Calculated properties

AcAlF6 [R-3m], at 8 GPa; PBEsol; computed band gap: 7.90 eV
GaAlSSe2 [Cc]; PBEsol; electron effective mass m*: 0.21 m_0
ordered InP0.5As0.5 [I-42d]; AK13; harmonic mean of the directional hole effective masses: 0.245 m_0
CaAg2Ge2 [I4/mmm]; WC; atomic volume: 20.2 Å³/atom [measured: volume 20.49 Å³/atom (diffraction)]
ScZrNi2 [Fm-3m]; SevenNet-l3i5 (machine-learned potential); G_VRH: 29.72 GPa; Young's modulus (Voigt–Reuss–Hill average): 82.36 GPa; single-crystal elastic constant C11: 167.0 GPa; single-crystal elastic constant C12: 96.62 GPa; single-crystal elastic constant C44: 26.55 GPa; Hill-averaged Poisson ratio: 0.386
AlInGa2S4Se2 [P1], +0.8% uniaxial strain along [010]; r2SCAN; computed minimum direct energy gap: 1.267 eV
ordered Mg0.75Cd0.25 [Pm-3m]; PBEsol (remark: doubtful); Fermi-surface average of vF: 10.39 10⁵ m/s
Li2O [Fm-3m], +3% uniaxial strain along [001]; r2SCAN+D4; lowest optical phonon frequency at Γ (imaginary shown as negative): 443.1 1/cm; average high-frequency dielectric constant: 2.740; n_avg (long-wavelength limit, mean over directions): 1.655; refractive index difference ne − no: -0.002 [measured: unstrained Li2O (Fm-3m): electronic permittivity 2.68 (infrared reflectivity); unstrained Li2O (antifluorite (C1), Fm-3m): refractive index 1.644 (at 589 nm)]